Computed values

Calculations on Sc₄CuAu₃ (Im3̄m) with AM05 yield a formation energy of -0.66 eV per atom. With GGA-PBEsol, we obtain for IrPtAg₂ (P4/mmm) a Drude plasma energy (in the basal plane) of 7.409 eV, a Drude plasma energy (along c) of 4.109 eV, a resistivity times mean free path, ρλ (mean over directions) of 6.357 10⁻¹⁶ Ω m², a resistivity times mean free path, ρλ (in the basal plane) of 4.920 10⁻¹⁶ Ω m², a resistivity times mean free path, ρλ (along c) of 15.29 10⁻¹⁶ Ω m² and a Poisson's ratio (Hill average) of 0.386. Calculations on InGaN₂ (R3m) with PET-OMAD-S (machine-learned potential) yield an elastic constant C44 of 57.41 GPa, a Poisson's ratio (Hill average) of 0.301, a Vickers hardness (empirical estimate) of 10.25 GPa, a longitudinal speed of sound in a polycrystal of 6.030 km/s, a transverse speed of sound in a polycrystal of 3.215 km/s and an elastic Debye temperature of 449.8 K. Calculations on B2NP (P-4m2) (+1.5% uniaxial strain along [001]) with GFN1-xTB (tight binding) yield a calculated band gap of 2.62 eV. With PW91, we obtain for AlBAs2 (P-4m2) (-0.5% uniaxial strain along [100]) a calculated smallest direct gap of 0.665 eV. Calculations on ScYN₂ (R3m) with GGA-PBE (remark: doubtful) yield a mean electron effective mass of 0.92 electron masses. Calculations on MgGeN₂ (P3m1) with GGA-PBEsol yield an elastic constant C33 of 275.6 GPa, an elastic constant C44 of 54.03 GPa, a Poisson's ratio (Hill average) of 0.279, a longitudinal speed of sound in a polycrystal of 7.329 km/s, a transverse speed of sound in a polycrystal of 4.056 km/s and an elastic Debye temperature of 588.0 K. Calculations on NaCl-type CaS with PBEsol+D3 yield a hole mass (harmonic mean over directions) of 0.457 m_e. Calculations on InAlN₂ (R3m) ((0001)-plane biaxial strain: +1.6%, cell clamped out of plane) with r²SCAN yield a hole mass (harmonic mean over directions) of 0.396 m_e, an energy relative to the unstrained cell of 7.627 meV/atom and a mean in-plane stress, positive in tension of 5.939 GPa. With GGA-PBEsol, we obtain for WSiAs (P4/nmm) a lowest optical phonon at the zone centre (negative if imaginary) of 115.1 cm⁻¹. With GGA-PBEsol, we obtain for TaNbMoC₂ (R3m) a formation energy of -0.50 eV per atom. Measurements on unstrained SiC (P63mc) find a volume of 10.34 Å³/atom (diffraction). Calculations on 2H-SiC (P63mc) (-0.8% biaxial strain in the (11-20) plane) with MACE-MPA-0 (machine-learned potential) yield a volume of 10.5 Å³ per atom.